First-principles data

According to r2SCAN, TiIr7 [Fm-3m, no. 225] (-2% (001) biaxial strain) has an average volume per atom of 13.9 Å³/atom.

At the PBEsol level, TaMo5 [Cmmm, no. 65] shows an average volume per atom of 15.7 Å³/atom.

At the PBEsol level, MgHfZn2 [Fm-3m, no. 225] shows an average volume per atom of 16.9 Å³/atom.

According to r2SCAN, Hf3NbC2N2 [P4mm] has a ρ_calc of 11.94 g/cm^3, an average nearest-neighbor distance of 2.226 Å, a lattice constant a of 3.219 Å, a cell parameter along the c axis of 9.131 Å and an average distance from the Nb site to its 6 nearest neighbors of 2.270 Å.

In the lab, unstrained Bi2S3 (Pnma) shows a band gap of 1.27 eV. According to r2SCAN+D3(BJ)-ATM, bismuthinite (Bi2S3) [Pnma, no. 62] (+1.5% biaxial strain in (100), no Poisson relaxation) has a calculated energy band gap of 1.68 eV.

At the r2SCAN50 level, AcGaF6 [R-3m, no. 166] (external pressure of 16 GPa) shows a calculated energy band gap of 13.64 eV.

As measured, TaSi2 (P6422) has a volume of 14.47 Å³/atom (diffraction). According to PBEsol, hexagonal TaSi2 has an average volume per atom of 14.3 Å³/atom.

At the HSE12s level, Sr3In2O5Se [P4/mmm, no. 123] (same cell size and shape as Ba3In2O5Se) shows a calculated min. direct gap of 1.193 eV.

At the HISS+SOC level, In3Al4Sb7 [R3m] shows a calculated energy band gap of 1.36 eV.

According to WC, BaPtSi3 [I4mm] has a density of states N(E) averaged over approximately E_F ± 0.2 eV of 0.332 states/eV per atom.

According to r2SCAN, Sr2Ir2AlSi [P4mm, no. 99] (-1.5% (001) biaxial strain) has an average volume per atom of 23.7 Å³/atom.

According to PBEsol, Ba3Sr3O2S4 [Cm, no. 8] has a calculated energy band gap of 2.13 eV.

At the HSE06 level, Fe3Ge [Pm-3m, no. 221] (+1.6% biaxial strain in (001), no Poisson relaxation) shows a calculated energy band gap of 0.00 eV.

At the SCAN level, BaPt2Li4 [I4/mmm] shows a density of states N(E) averaged over approximately E_F ± 0.2 eV of 0.490 states/eV per atom.

According to vdW-DF3-opt2, BeHgS2 [P-4m2, no. 115] (-2.25% uniaxial deformation along [001]) has an average volume per atom of 19.3 Å³/atom.

According to PBEsol+DMFT, VCrW [I4mm] has a largest paramagnetic-state d-shell local moment at long times of 0.103 μ_B, a largest instantaneous d-shell moment m_inst of 1.880 μ_B and a ratio of the quasiparticle effective mass to the band mass of 1.148.

At the BLYP level, Ag4Pd4Ge [I4/mmm] (on the lattice of Cu4Ag4Ge) (remark: doubtful) shows a density of states N(E) averaged over approximately E_F ± 0.2 eV of 0.380 states/eV per atom.

According to HSE06, Tl2ZrCl4IBr [Cm] (+1.5% biaxial strain in the (001) plane) has a calculated energy band gap of 3.49 eV.

At the DD-r2SCANH level, Mg5CdZn2O8 [P4/mmm] shows a calculated min. direct gap of 5.385 eV.

At the PBEsol level, GaVO4 [I4_1/amd, no. 141] (same cell size and shape as ScVO4) (remark: without LO-TO splitting) shows a highest optical phonon frequency at Γ of 829 cm⁻¹.

In the lab, ZnSiO3 (phase not stated) shows a formation enthalpy of -1260 kJ/mol (298 K). According to r2SCAN, ZnSiO3 [Ibam, no. 72] has a ΔE_f of -2.44 eV atom⁻¹.

At the r2SCAN level, Na3LiSr2Se4 [Cm, no. 8] shows a ⟨ε_∞⟩ of 4.075 and a long-wavelength refractive index n_∞ averaged over polarisation directions of 2.019.

According to r2SCAN, ordered CdS0.25Se0.75 [I-42m, no. 121] has a ρ_calc of 5.339 g/cm^3, an average nearest-neighbor distance of 2.592 Å, a lattice constant a of 6.070 Å, a cell parameter along the c axis of 12.13 Å and an average distance from the Cd site to its 4 nearest neighbors of 2.628 Å.

According to PBEsol, HfCoCuAl [Pmm2, no. 25] (same cell size and shape as TiCoCuAl) has a density of states N(E) averaged over approximately E_F ± 0.2 eV of 0.587 states/eV per atom, an average Fermi velocity of 4.113 10⁵ m/s, a Drude plasma energy ħω_p averaged over directions of 5.030 eV and a ρ_0λ averaged over transport directions of 9.333 10⁻¹⁶ Ω m².